Simulation summary

## YInAlN3 [No. 44], at a pressure of 16 GPa
DFT (LDA) results
computed smallest direct gap: 1.730 eV

## LiLaSb2O7 [I-4m2], -1.5% biaxial strain in the (001) plane
DFT (LDA) results
computed smallest direct gap: 0.459 eV

## rutile tin(IV) oxide
DFT (LDA) results
computed smallest direct gap: 0.859 eV
measured: band gap = 3.8 eV (rutile, powder, UV-vis-NIR diffuse reflectance)

## Al3PAs2 [P3m1]
DFT-PBEsol results
computed smallest direct gap: 2.088 eV